Calculated properties

Formula & Space group & Case & Theory & Result & measured \\
\hline
Li₂F & P-3m1 & - & PBE+D3(BJ) & density of states within about 0.4 eV of the Fermi level 0.129 states/eV per atom & - \\
VCrAs₂(010) surface & Pmc2₁ & 12.3 Å thick film & r²SCAN & work function 3.34 eV & - \\
SnPtS2Se2 & - & sheet & HSE06@PBE & ionization energy 5.92 eV & - \\
GeSc2SeTe3 & Imm2 & (010) surface, 5.8 Å film & GGA-PBEsol & surface energy 0.29 J/m2 & - \\
In2CO & R3m & neutral In vacancy (next to 1 C and 3 O), 28-atom cell & r²SCAN+D3(BJ)-ATM & density of states within about 0.4 eV of the Fermi level 0.241 states/eV per atom & - \\
Pb₂SnS₂Se(010) surface & Cm & 8.5 Å thick film & GGA-PBE & electron affinity 3.36 eV & - \\
silicon dioxide (SiO₂) & P2₁ & - & Tersoff (force field) & volume 15.7 Å³/atom & SiO2 (P3221): volume 12.54 Å³/atom (diffraction) \\
Li2AgSn2 & - & (001) film, about 10 Å thick (on the ordered crystal's own axes), with Na for the outermost Li & GGA-PBEsol & work function 3.26 eV & - \\